Computed values

Q: What does r²SCAN give for ZnSrOTe (No. 156)?
A: The calculated band gap is 2.39 eV.

Task: estimate the phonons alone in r2SCAN, at 300 K result for Ti5C4H (No. 87).
Answer: mean free path of electrons at 300 K in r2SCAN 5.4 nm

Task: estimate the r²SCAN result for ordered Mg0.5Zn0.5Cl2 (No. 10).
Answer: bulk modulus 17 GPa

Task: estimate the r²SCAN result for the (0001) face of In4CuN4 (No. 187).
Answer: surface energy 0.48 J/m2

Task: estimate the r2SCAN+U result for V4BaO9 (No. 85).
Answer: density 3.91 g/cm³ and energy above competing phases 32 meV/atom

Q: What does r2SCAN+rVV10 give for TiTeSe2O8 (No. 39)?
A: The net moment is 0.00 μB/atom.

Task: estimate the r²SCAN result for NbPbSr2O6 (No. 14) (wavelength: 633, thickness: 10).
Answer: least plasma energy over polarisations 2.45 eV, ratio of the second-greatest to the greatest of the three principal plasma energies 0.99, width of the clear window above the lowest plasmon 1.16 eV, reflectance at 633 nm 17 %, plasmonic quality −ε1/ε2 at 633 nm 0.00 and lightness L* 55

Q: What does r²SCAN give for MgNaRbSb (No. 129)?
A: The width of the clear window above the lowest plasmon is 0.00 eV, the width of the hyperbolic range of photon energy is 0.69 eV, the chroma C* is 15, the lightness L* is 55, the redness a* is -15 and the yellowness b* is -1.

Task: estimate the r²SCAN result for the (20-1) surface of MgGa4Al7Nb3O24 (Cm).
Answer: surface energy 1.05 J/m2

Task: estimate the r²SCAN result for the (10-10) surface of CrN (P-6m2).
Answer: surface energy 1.94 J/m2

Q: What does strained cells' stresses (r2SCAN) give for Zr7I6Br8 (R3) (temperature: 900, bands: hse06, carriers: holes, doping: 19)?
A: The longitudinal modulus, as AMSET was given it is 37 GPa.

Q: What does r²SCAN give for LuHfN2 (P4/mmm)?
A: The phonon-limited resistivity at 300 K is 13.4 μΩ cm.

Q: What does HSE06 give for molybdenum trioxide (MoO3) (No. 63) (no spin)?
A: The calculated band gap is 3.03 eV.
In experiments on MoO3 (Pnma), the band gap is 2.9 eV (direct).

Q: What does r²SCAN give for RuSi3B4C3 (P3m1)?
A: The calculated band gap is 0.00 eV.

Q: What does r²SCAN give for LiSrO (P4/nmm)?
A: The energy of formation is -1.97 eV/atom.

Q: What does r²SCAN give for ZnTi4B4 (No. 71)?
A: The net moment is 0.00 μB/atom.

Task: estimate the r²SCAN result for AgPb2Cu2(AsO4)3 (I41/a).
Answer: volume 13.0 Å³/atom

Q: What does r²SCAN give for the (013) face of Pt6TiLu5 (No. 38)?
A: The surface energy is 1.47 J/m2.

Q: What does r2SCAN+rVV10 give for CuSiTe2 (No. 12)?
A: The shear modulus is 21 GPa and the Young's modulus is 54 GPa.

Task: estimate the r²SCAN result for GaCuTi (No. 216).
Answer: energy of formation -0.29 eV/atom

Task: estimate the Boltzmann equation in r2SCAN result for aluminum tantalate (AlTaO4) (No. 109) (temperature: 300).
Answer: mean lattice thermal conductivity at 300 K by the Boltzmann equation in r2SCAN 10.87 W/(m K), lattice thermal conductivity in its worst direction at 300 K by the Boltzmann equation in r2SCAN 10.67 W/(m K), ratio of the best direction's lattice thermal conductivity to the worst's at 300 K by the Boltzmann equation in r2SCAN 1.03, mean width of the phonons, as a share of their frequency, at 300 K by the Boltzmann equation in r2SCAN 1.88 % and share of the lattice thermal conductivity that is tunnelling between modes at 300 K by the Boltzmann equation in r2SCAN 4.38 %
Experiment gives AlTaO4 (C2/m) a thermal conductivity of 3.9 W/(m K) (polycrystal, 94.5% dense, 298 K, laser flash with DSC heat capacity).

Task: estimate the HSE06 result for AlAuLi2As2 (No. 122).
Answer: calculated band gap 0.88 eV

Task: estimate the HSE06 result for K4O2Cl2 (No. 139).
Answer: calculated band gap 3.10 eV

Task: estimate the r2SCAN+U result for sodium cuprate(III) (NaCuO2) (No. 63).
Answer: energy of formation -1.12 eV/atom

Q: What does a fit to the RPA's screening (on r2SCAN's bands) give for Ga3LiAs2Se2 (No. 115)?
A: The inverse range of the screening is 1.18 Å⁻¹.

Task: estimate the at 0 K, the Pockels tensor result for sodium metavanadate (NaVO3) (No. 148).
Answer: largest clamped Pockels coefficient r 0.00 pm/V, clamped n³r over the permittivity along the field in the best direction 0.00 pm/V and largest clamped n³r 0.00 pm/V

Task: estimate the r²SCAN result for Mo3V4 (No. 148).
Answer: root-mean-square Fermi velocity 4.02 10⁵ m/s, plasma frequency along a 5.04 eV, plasma frequency along b 5.04 eV and plasma frequency along c 5.31 eV

Task: estimate the r2SCANh result for ordered Ge0.75Si0.25 (No. 156).
Answer: calculated band gap 0.76 eV

Q: What does PBEsol give for the (11-28) face of AlMgY (No. 194)?
A: The work function is 3.57 eV.

Q: What does HSE06 give for Al2ReSi (No. 136)?
A: The calculated band gap is 0.90 eV.

Task: estimate the r²SCAN result for manganese carbodiimide (MnCN2) (No. 122).
Answer: energy of formation 0.16 eV/atom

Q: What does r2SCAN+rVV10 give for Rb3InAs2 (Ibam)?
A: The bulk modulus is 17 GPa.